Calculated properties

compound  symmetry  case  theory  remark  result  measured
hexagonal Al6 Co1 Ge2  #189  -  LDA  -  density of states within about 0.2 eV of the Fermi energy 0.232 states/eV per atom  -
A15 Cr3Rh  #223  Fe_Rh, substitution level 1/8  TPSS  doubtful: it includes the strain energy of another functional's geometry  energy of substitution 3.41 eV  -
hexagonal Co2 Pd1  #189  -  PBEsol  -  density of states within about 0.4 eV of the Fermi energy 0.941 states/eV per atom; electron spin polarization in an energy window around EF -69.50 %; largest atomic spin magnetic moment 1.848 μB  -
trigonal barium disilicide  #164  -  PET-MAD-S 1.6 (machine-learned potential)  -  formation energy -0.44 eV per atom  BaSi2 (Pnma): formation enthalpy = -140 kJ/mol (powder, Knudsen effusion vapour pressures)
tetragonal Co3 Ge4 La2 Ru1  #115  V_Ge (q = 0) (next to 2 Co and 2 Ru), simulation box of 30 atoms  PBEsol  doubtful  total spin magnetic moment of the cell 2.347 μB  -
hexagonal Al3 Ga2 Ru1 Sc3  #189  (10-10) face, 11.4 Å thick layer  HSE06  doubtful: it includes the strain energy of another functional's geometry  specific surface energy 1.66 J m-2  -
AsS2  C2  sheet, 2 layers  r2SCAN+D3(BJ)-ATM  -  theoretical smallest valence-to-conduction band gap at the same k-point 2.434 eV  -
tetragonal Mo1 O6 Sn2  #136  F_O (site 1 of 2), substitution level 1/24  PBEsol  -  density of states within about 0.4 eV of the Fermi energy 0.361 states/eV per atom; electron spin polarization in an energy window around EF 8.15 %; total spin magnetic moment of the cell 1.02 μB; largest atomic spin magnetic moment 0.258 μB  -